monoclinic BaSrLuBiO6 (Pc, no. 7) | r²SCAN | cell volume per atom 15.0 Å³/atom
orthorhombic Ta3GaC (Cmcm, no. 63) | r²SCAN | cell volume per atom 14.6 Å³/atom
monoclinic Na2NbO2(AsO4) (C2/c, no. 15) | r²SCAN | cell volume per atom 13.6 Å³/atom
orthorhombic LiCeGe2 (Pnma, no. 62) | r²SCAN | cell volume per atom 21.0 Å³/atom; vs experiment: volume = 20.87 Å³/atom (200 K, diffraction)
TaMoS4 (Pm) | r²SCAN+rVV10 | cell volume per atom 18.7 Å³/atom
tetragonal RaCrF4 (I4/mcm, no. 140) | r²SCAN+U | cell volume per atom 18.1 Å³/atom
trigonal BiAlSbO6 (P-31c, no. 163) | r²SCAN | cell volume per atom 11.9 Å³/atom
trigonal PmRhTeO6 (P-31c, no. 163) | r²SCAN | cell volume per atom 13.2 Å³/atom